Calculated properties

ZnSc2SnN4 [Pm, #6] / DFT-r2SCAN / mean atomic volume 14.0 Å^3/atom
PtTaF6 [Fm-3m, #225] / DFT-PBEsol / mean atomic volume 19.8 Å^3/atom
Ti4Rh4Bi3As [P-43m, #215] / PET-OMAD-S (machine-learned potential) / mean atomic volume 18.9 Å^3/atom
LiGaS2 [Pmn21] / DFT-PBEsol / mean atomic volume 20.3 Å^3/atom; vs expt.: LiGaS2 (Pna21): volume 19.90 Å³/atom (diffraction)
Sr2CoO3Cl [P4/nmm, #129], (100)-layered antiferromagnetic order / HISS (remark: doubtful) / mean atomic volume 15.1 Å^3/atom; vs expt.: Sr2CoO3Cl (P4/nmm): volume 15.22 Å³/atom (diffraction)
LiNbCoAl [P4/nmm, #129] / PET-OMat-S (machine-learned potential) / mean atomic volume 13.9 Å^3/atom
CaSc2O4 [Pnma], at 20 GPa / DFT-PBEsol / mean atomic volume 10.3 Å^3/atom; vs expt.: CaSc2O4 (Pnma) at ambient pressure: volume 12.20 Å³/atom (diffraction)
Hg3Zn5S6Te2 [P3m1, #156], under uniaxial strain of -0.5% in the [0001] direction / MACE-MPA-0 (machine-learned potential) / mean atomic volume 24.9 Å^3/atom
SrSnO3 [Imma, #74], -1% biaxial strain parallel to (100) / DFT-PBEsol / mean atomic volume 13.1 Å^3/atom; vs expt.: unstrained SrSnO3 (Pnma): volume 13.07 Å³/atom (diffraction)
SnSi3O6 [R3], R3 order with 46% unlike pairs / r²SCAN+rVV10 / mean atomic volume 12.7 Å^3/atom
Ba2Ca2SbBiS [I4mm, #107] / SOGGA / mean atomic volume 34.4 Å^3/atom
C15Bi2O15W3 [P-1, #2], 0.5 GPa / r²SCAN+rVV10+SOC (remark: doubtful: the cell isn't fully relaxed) / mean atomic volume 16.1 Å^3/atom; vs expt.: C15Bi2O15W3 (P-1) at ambient pressure: volume 17.61 Å³/atom (diffraction)
In5AlGa2PAs7 [Pm, #6] / DFT-r2SCAN / mean atomic volume 25.9 Å^3/atom
Y2PdCu3Ga4 [P-4m2] / DFT-r2SCAN / mean atomic volume 17.1 Å^3/atom
Rb3KNa2Li2Te4 [Fmm2, #42] / DFT-PBEsol / mean atomic volume 33.6 Å^3/atom
CdSnZn2Te4 [C2/m, #12] / DFT-r2SCAN / mean atomic volume 26.5 Å^3/atom
CsHg [P-1, #2] / vdW-DF3-opt2 / mean atomic volume 46.4 Å^3/atom
ThSi2-type YSi2 [I41/amd], +1.2% biaxial strain in the (001) plane / DFT-r2SCAN / mean atomic volume 19.3 Å^3/atom; vs expt.: unstrained YSi2 (P6/mmm): volume 17.71 Å³/atom (diffraction)
SrAuSe2 [C2/m, #12] / DFT (LDA) (remark: doubtful: the cells may differ in a second way, such as a distortion that only some of them made, so their differences needn't come from the stated change) / mean atomic volume 24.4 Å^3/atom
C16H4Br4N4 [P-1, #2], +2.4% biaxial strain parallel to (100) / rVV10 / mean atomic volume 13.7 Å^3/atom
Ca3YPt4 [I4/mmm, #139] / DFT-HSE06 / mean atomic volume 21.2 Å^3/atom
Ca2MnN3 [P-1, #2] / PET-OMat-S (machine-learned potential) / mean atomic volume 13.5 Å^3/atom
SiO2 [Cc, #9] / DFT-r2SCAN / mean atomic volume 15.1 Å^3/atom; vs expt.: volume 14.74 Å³/atom (diffraction)
GeSSe [Ima2] / optB88-vdW / mean atomic volume 27.8 Å^3/atom
SiSe2 [Ibam, #72], 6 GPa / HSE06+D3 / mean atomic volume 22.5 Å^3/atom; vs expt.: SiSe2 (Ibam) at ambient pressure: volume 28.25 Å³/atom (diffraction)
Y2GaAlN4 [C2/m], -0.5% uniaxial strain along [010] / DFT-HSE06 / mean atomic volume 11.6 Å^3/atom
Ga7P2N2Sb3 [R3m, #160] / PET-OMat-S (machine-learned potential) / mean atomic volume 21.7 Å^3/atom
LaGa2 [P6/mmm, #191] / DFT-r2SCAN / mean atomic volume 23.9 Å^3/atom; vs expt.: volume 23.71 Å³/atom (diffraction)
SrCa3Hf4Sb8 [R-3m], at 6 GPa / DFT-r2SCAN / mean atomic volume 26.2 Å^3/atom
Cd2ZnS2Se [P3m1], at 1.5 GPa / DFT-PBEsol / mean atomic volume 23.3 Å^3/atom
CsNa2As [Fm-3m, #225] / DFT (LDA) / mean atomic volume 26.7 Å^3/atom
Ag2CdSTe [P3m1] / BEEF-vdW / mean atomic volume 26.1 Å^3/atom